DFT results

We ran PBEsol on a (100) film of Rb<sub>3</sub>NiO<sub>2</sub> (thickness ≈ 9 Å, Cs substituted for the outermost Rb) and found that its theoretical band gap is 0.00 eV.
We ran HSE06 on Mg2Co4As3P [Amm2] and found that its theoretical band gap is 0.00 eV.
When the (100) facet of Zn<sub>3</sub>SSe<sub>2</sub> [No. 119] (7.8 Å thin film) is calculated with PBEsol, the theoretical band gap is 2.01 eV.
When KAsF<sub>6</sub> [No. 166] is calculated with HISS, the theoretical band gap is 9.36 eV.
When the (001) facet of TiAs [No. 198] (12.5 Å thin film) is calculated with PBEsol, the theoretical band gap is 0.00 eV. Experiment gives bulk TiAs (P63/mmc) a band gap of 0 eV (metallic, no gap).
We ran HSEsol on the (110) surface of VSnS4 [Imma] (4.9 Å film) (remark: doubtful) and found that its theoretical band gap is 0.83 eV.
We ran HSE06 on the (11-20) facet of Ti<sub>3</sub>VAl<sub>2</sub>N<sub>2</sub> [No. 156] (4.4 Å thin film) and found that its theoretical band gap is 0.00 eV.
We ran r2SCAN on the (11-20) facet of CaZnPH [No. 186] (7.9 Å thin film) and found that its theoretical band gap is 1.76 eV.